First-principles data

Crystal	Space group	System	Method	Remark	Result	experiment
CaPr2S3	P-3m1	on the lattice of CaLu2S3	HSE03	-	max. atomic spin moment m_s 1.940 μB	-
CuGeF6	P-1	-	PBEsol+SOC	-	max. atomic spin moment m_s 0.737 μB; magnitude of the largest atomic orbital magnetic moment 0.094 μB	-
CsVI3	P63/mmc	-	B3LYP	not the ground state	max. atomic spin moment m_s 2.832 μB	ordered moment = 1.64 μB (for V, neutron diffraction)
CuV2O6	P-1	-0.5% uniaxial strain along [001]	r²SCAN	-	max. atomic spin moment m_s 0.662 μB; strain energy per atom 0.108 meV atom⁻¹; uniaxial stress σ (positive in tension) -0.305 GPa	CuV2O6 (P-1): ordered moment = 0.72 μB (for Cu, assuming one of two possible magnetic structures, extrapolated to 0 K, by neutron diffraction, on a powder)
PtNO2F6	Cmmm	-	HSE06+D3(BJ)	doubtful: it relaxed to a cell whose proportions differ from the given one's by over 8%	max. atomic spin moment m_s 0.498 μB	-
FeNbO4	Pnc2	on the lattice of ScNbO4	r²SCAN	-	max. atomic spin moment m_s 4.102 μB	-
Cs3CuF6	P-1	-	r²SCAN	-	max. atomic spin moment m_s 1.224 μB	-
Sr2RuAlO6	Fm-3m	+1.5% biaxial strain in the (001) plane, other dimensions held	HSE06	not the ground state	max. atomic spin moment m_s 1.794 μB; strain energy per atom 6.595 meV atom⁻¹; mean in-plane normal stress in the tension-positive convention 5.964 GPa	-